r²SCAN predicts that MoWB4 (R3m) has a mass density of 9.80 g/cm3, a formation energy ΔE_cp relative to the most competing phases of 11 meV/atom, an atomization energy per atom of 6.79 eV per atom and a N(E_F) of 0.31 per eV per atom. HSE06 predicts that delafossite GaCuO2 (R-3m) has a ν of the strongest IR band at the HSE06 level of 379 cm^-1, a band strength A of the most intense infrared absorption with the HSE06 hybrid functional of 1386 km/mol per formula unit, a total IR intensity per unit volume (HSE06) of 47.58 km/mol per Å³, a strongest IR line intensity normalized to the sum of all IR intensities, calculated with HSE06 of 66 % and a highest Γ-point phonon frequency without LO–TO splitting (HSE06) of 729 cm^-1. Experiment gives GaCuO2 (R-3m) a highest zone-centre phonon of 729 cm⁻¹ (rhombohedral delafossite, Raman spectroscopy). r²SCAN gives AlW3Ti2 (R-3m) a volume of 16.8 Å³ per atom. r2SCAN+rVV10 gives Sb2Te3 (C2/m) a κ_lat along the a axis at 300 K from the phonon Boltzmann equation in r2SCAN of 0.66 W/m-K, a r2SCAN lattice thermal conductivity κ_L in the b direction at 300 K from the phonon Boltzmann equation of 1.86 W/m-K, a r2SCAN BTE lattice thermal conductivity along c at 300 K of 1.03 W/m-K, a phonon MFP at 50% of cumulative κ_L at 300 K from the Boltzmann transport equation with r2SCAN of 18.7 nm, an isotope-pure κ_ph at T = 300 K, averaged over directions (BTE, r2SCAN) of 1.18 W/m-K and a four-phonon scattering fraction for heat-carrying modes at 300 K from the Boltzmann transport equation with r2SCAN of 8.4 %. As measured, Sb2Te3 (R-3m) has a thermal conductivity of 0.96 W/(m K) (single crystal, in the basal plane, 298 K, lattice part, p-type) and a thermal conductivity of 1 W/(m K) (along c, bulk, approximate). r²SCAN gives Mo2NbTa (Fm-3m) a ΔE_f of -0.16 eV per atom. Boltzmann equation in r2SCAN gives SrTh2GeNb2O12 (C2/c) (temperature: 600) a mean fractional phonon linewidth at T = 600 K from r²SCAN Boltzmann transport calculations of 5.84 % and a wave-like tunneling fraction of the lattice thermal conductivity at 600 K from the Boltzmann transport equation with r2SCAN of 46.82 %. r²SCAN gives YCoC (P42/mmc) a mass density of 5.79 g/cm3, a formation energy ΔE_cp relative to the most competing phases of -43 meV/atom, an atomization energy per atom of 5.86 eV per atom and a N(E_F) of 0.24 per eV per atom. r²SCAN predicts that Al3Re2Si (P4mm) has a mass density of 9.59 g/cm3, a formation energy ΔE_cp relative to the most competing phases of 50 meV/atom, an atomization energy per atom of 5.48 eV per atom and a N(E_F) of 0.59 per eV per atom. a thermal average over PBEsol's bands (fitted to HSE06's, with spin-orbit coupling) gives Mo2WSe2S4 (P3m1) (carriers: holes) a m*_h,cond (HSE06 bands) of 0.662 m0. r2SCAN+U predicts that Cu10SrO6 (C2) has a r2SCAN+U BTE 4ph share of heat-carrying phonon scattering at T = 300 K of 17.0 %. r²SCAN gives Sn3Ir2 (P-3m1) a r.m.s. velocity on the Fermi surface of 7.02 10⁵ m/s. r2SCAN+rVV10, for the best-conducting or the mean polarisation predicts that ScBaSi (P4/nmm) (wavelength: 633, thickness: 10) (remark: above a zero of ε1 at 0.56 eV that is too damped to count) has a lowest plasmon energy ħω_p (highest-conductivity or averaged polarization) of 11.74 eV. r2SCAN+U gives NiMg3O4 (Pm-3m) a bulk elastic modulus of 175 GPa. HSE06 gives TaAgLi2Te4 (P-42m) a calculated minimum direct energy gap of 2.34 eV. r2SCAN+DMFT at 600 K with a fixed double counting gives Co2FeB (Pnma) a change in resistivity ρ on lowering the assumed scattering rate from Γ to Γ/10 of 7 %, a DMFT-calculated S²/ρ in the PM phase at 600 K of 0.1 μW/(cm K²) and a paramagnetic-state electron thermal conductivity at 600 K from dynamical mean-field theory of 15.0 W/m-K. HSE06 predicts that AlCoO3 (R-3) has a calculated band-gap energy of 4.49 eV. r2SCAN+rVV10 gives olivine-type Mg2GeS4 a volume of 20.3 Å³ per atom. r²SCAN gives Be2PN3 (Cc) a calculated band-gap energy of 4.23 eV. DD-r2SCANH with spin-orbit coupling predicts that ScSbO4 (Cmmm) has a calculated band-gap energy of 4.54 eV. r²SCAN gives Be4SbO7 (F-43m) a volume of 9.4 Å³ per atom. r²SCAN gives Hf4PbSr3Ge4O20 (C2) a volume of 14.0 Å³ per atom. G0W0 with spin-orbit coupling gives BeTe (P63mc) a calculated band-gap energy of 3.13 eV. In the lab, BeTe (F-43m) shows a band gap of 2.8 eV (indirect). r2SCAN+rVV10 gives IrTe3 (Pnnm) a shear modulus of 44 GPa and a Young's modulus E of 111 GPa. r²SCAN predicts that VCu3Te4 (I-4c2) has a volume of 25.9 Å³ per atom. r²SCAN predicts that Al8Li63N8 (P3m1) has a spectral bandwidth of optical hyperbolicity of 0.00 eV, a CIELAB chroma C*_ab of 5, a L* value of 98, a red–green coordinate a* of -1, a CIELAB b* of 4 and a smallest principal plasma frequency ħω_p of 0.00 eV. r2SCAN+rVV10 predicts that ZnNa4P2 (R-3m) has a total magnetic moment per atom of 0.00 μB per atom. r2SCAN+rVV10 gives CuAl2 (Cmce) a total magnetic moment per atom of 0.00 μB per atom. r²SCAN gives AlGaGeSiAs2 (Pmn21) a κ_lat along the a axis at 300 K from the phonon Boltzmann equation in r2SCAN of 45.02 W/m-K, a r2SCAN lattice thermal conductivity κ_L in the b direction at 300 K from the phonon Boltzmann equation of 35.13 W/m-K, a r2SCAN BTE lattice thermal conductivity along c at 300 K of 35.93 W/m-K, a phonon MFP at 50% of cumulative κ_L at 300 K from the Boltzmann transport equation with r2SCAN of 348.1 nm, an isotope-pure κ_ph at T = 300 K, averaged over directions (BTE, r2SCAN) of 40.76 W/m-K and a four-phonon scattering fraction for heat-carrying modes at 300 K from the Boltzmann transport equation with r2SCAN of 9.2 %. DD-r2SCANH with spin-orbit coupling predicts that SiAsS (P-1) has a DD-r²SCANH direct–fundamental gap difference E_g,dir − E_g of 0.59 eV. r²SCAN predicts that the (010) GaRbCs2OS2 surface (P21/c) has a surface energy σ of 0.28 J m-2. r²SCAN predicts that W3Y2O12 (Pba2) has an electronic contribution to the dielectric constant from r2SCAN of 3.10. phonons at Γ and the response to a field (r2SCAN+rVV10) predicts that stannite-type HgCu2SiTe4 (temperature: 300, bands: hse06, carriers: holes, doping: 19) has an AMSET input static dielectric constant ε_0 of 16.8 and an effective polar optical phonon energy of 12 meV.